Ge3N4 (space group I-43d, cubic), 4 GPa / SevenNet-0 (machine-learned potential) / volume 11 Å³ per atom
NiSi (space group Pmmn, orthorhombic), -1.5% uniaxial strain parallel to [100] / PET-OMat-S (machine-learned potential) (remark: without LO-TO splitting) / highest zone-center phonon frequency 413 cm⁻¹ [lab value: NiSi (Pnma): highest zone-centre phonon 398 cm⁻¹ (film, Raman scattering at room temperature)]
Cd3Ta (space group Pm-3m, cubic) / r²SCAN / volume 19 Å³ per atom
FeOF (space group Pmn21, orthorhombic), (001) in-plane biaxial strain of -3.6%, no out-of-plane cell relaxation / DFT-LDA / net magnetic moment 0.0 μB per atom
Al4CoRhW2 (space group R-3m, rhombohedral), 12 GPa / GGA-PBE / volume 13 Å³ per atom
ZrO2 (space group P42/nmc), -1.5% biaxial strain in the (100) plane / GGA-PBE / mean electron effective mass 0.79 electron masses
InZrMgC (space group P-6m2, hexagonal) / SevenNet-l3i5 (machine-learned potential) / volume 19 Å³ per atom
zincblende BP / r²SCAN (remark: without LO-TO splitting) / highest zone-center phonon frequency 818 cm⁻¹ [lab value: highest zone-centre phonon 794 cm⁻¹ (zinc blende, 300 K, Raman scattering)]
NiGe (space group F-43m, cubic) / revPBE / density of states within about 0.2 eV of the Fermi level 0.544 states/eV per atom / mean Fermi velocity 7.624 10⁵ m/s
GaP / PW91 / Vickers hardness (empirical estimate) 7.469 GPa / longitudinal speed of sound in a polycrystal 6.075 km/s / transverse speed of sound in a polycrystal 3.545 km/s / elastic Debye temperature 422.7 K [lab value: hardness 940 kgf/mm² (zincblende), longitudinal speed of sound 6.32 km/s (298 K), transverse speed of sound 3.75 km/s, Debye temperature 460 K (zincblende, 0 K)]
Sn2Cd2C3 (space group R3m, rhombohedral) / PBE+D2 (remark: doubtful: it includes the strain energy of another functional's geometry) / formation energy 1.0 eV per atom
Al2InScN4 (space group Ama2, orthorhombic) / GGA-PBE / mean electron effective mass 0.26 electron masses
Co3RuSi8 (space group R-3m, rhombohedral) / PET-OMat-S (machine-learned potential) / volume 13 Å³ per atom
OsBa2H6 (space group Fm-3m, cubic) / GGA-PBEsol (remark: without LO-TO splitting) / highest zone-center phonon frequency 1861 cm⁻¹
CrNbS2Se2 (space group P2/m), -2.4% uniaxial strain along [010] / rev-vdW-DF2 / longest distance from Se to its first shell of neighbours 2.591 Å / mean transverse strain 0.590 %
ordered Si0.125Ge0.875 (space group Cm, monoclinic) / PET-OMAD-S (machine-learned potential) / volume 22 Å³ per atom
ZrPbO2Se (space group P4/mmm, tetragonal), 3 GPa / GGA-PBE / volume 19 Å³ per atom
WS2, ultrathin sheet / GGA-PBE / ionization potential 5.7 eV
AlGaPSb (space group Pmm2, orthorhombic), applied [010]–[001] shear of +2.25% / GGA-PBEsol / mean distance to the nearest neighbour 2.455 Å / shortest distance from Sb to its first shell of neighbours 2.585 Å / longest distance from Sb to its first shell of neighbours 2.616 Å
NiCoFe (space group P3m1, trigonal), +0.5% isotropic strain within the (0001) plane / GGA-PBE / density of states within about 0.2 eV of the Fermi level 1.252 states/eV per atom / mean Fermi velocity 2.394 10⁵ m/s / spin polarisation near the Fermi level -73.55 % / largest spin moment on one atom 2.510 μB / energy relative to the unstrained cell 0.697 meV/atom / mean in-plane stress, positive in tension 1.931 GPa
Mn3CdTe4 (space group P-3m1, trigonal), 6 GPa / GGA-PBE / change in volume -10.14 %
Na2KCl3 (space group Immm, orthorhombic) / r²SCAN / volume 25 Å³ per atom
AlB2As3 (space group P3m1, trigonal) / r²SCAN / computed band gap 0.0 eV
PbSnSr2O6 (space group Pmm2, orthorhombic) / GGA-PBEsol / lattice constant a 4.122 Å / lattice constant b 8.315 Å / lattice constant c 4.204 Å / density 6.880 g/cm³ / mean distance to the nearest neighbour 2.167 Å / shortest distance from Pb to another atom 2.056 Å
Ti2CaBaO6 (space group P4/mmm, tetragonal), ordered P4/mmm structure with 33% unlike-atom pairs / GGA-PBEsol / density 5.105 g/cm³ / mean distance to the nearest neighbour 2.100 Å
HgZn2Te3 (space group I-4m2, tetragonal) / PET-OMat-S (machine-learned potential) / bulk modulus 39 GPa
Bi2O2Se (space group I4/mmm, tetragonal), -2.4% uniaxial strain parallel to [001] / GGA-PBEsol / lowest optical phonon at the zone centre (negative if imaginary) 56.76 cm⁻¹
InCuAg2 (space group P3m1, trigonal) / PET-MAD-S 1.6 (machine-learned potential) / volume 17 Å³ per atom
TaS2, ultrathin sheet, constrained to the TaSe2 lattice / GGA-PBE (remark: without LO-TO splitting) / highest zone-center phonon frequency 345 cm⁻¹
Al8Mo3 (space group C2/m, monoclinic), -2% uniaxial strain parallel to [010] / r²SCAN / lattice constant a 9.217 Å / lattice constant b 3.558 Å / lattice constant c 10.10 Å / density 5.143 g/cm³ / mean distance to the nearest neighbour 2.607 Å / shortest distance from Mo to its first shell of neighbours 2.529 Å [lab value: unstrained Al8Mo3 (monoclinic, C2/m): density 5.049 g/cm³ (phase stable above 1403 K, X-ray)]
Mg3PAs (space group Pmm2, orthorhombic) / DFT-LDA / bulk modulus 53 GPa
Ag2CrTi2 (space group I4/mmm, tetragonal), 7.5 GPa / GGA-PBEsol / density 7.801 g/cm³ / mean distance to the nearest neighbour 2.737 Å / mean distance from the Ti site to its 12 nearest neighbours 2.803 Å